compound	symmetry	system	functional	remark	result	experiment
dissociation of adsorbed CH3CH2CH2C to adsorbed CH3CH2CHC and H on Sc/Si-terminated ScSi(010) (unit cell with c < a < b)	-	-	rev-vdW-DF2	this method missed its lab check; the program warned about an electronic state	activation energy from the adsorbed reactant 0.73 eV	-
gas-phase dissociative ionization e⁻ + Ir(hfac)(CO) → Ir(CO)⁺ + hfac + 2 e⁻	-	hfac: hexafluoroacetylacetonato	r2SCAN-D4//ωB97X-D3(BJ)	not checked against measurements	thermochemical threshold at 0 K 12.63 eV	-
amorphous 1:1:2 indium-gallium-zinc oxide	-	Ga atom (bonded to 4 O; 3.79 Å from the defect) at an O vacancy (charge +2; the missing O was bonded to 1 In, 1 Ga and 2 Zn; nearest metals Zn at 2.4 Å, In at 2.5 Å, Zn at 2.7 Å, Zn at 2.9 Å and Ga at 3.0 Å)	HSE06 on r2SCAN geometries	such values missed their lab check; a learned potential made the glass; includes a lasting rearrangement of the glass	⁷¹Ga NMR quadrupolar coupling parameter C_Q -11.3 MHz	-
B19 IrW	Pmma	axes b < a < c	DFT (PBEsol)	-	lattice parameter a 4.441 Å; length of lattice vector b 2.757 Å; unit-cell parameter c 4.807 Å	a = 4.452, b = 2.76, c = 4.811 Å (diffraction, on the paper's own axes)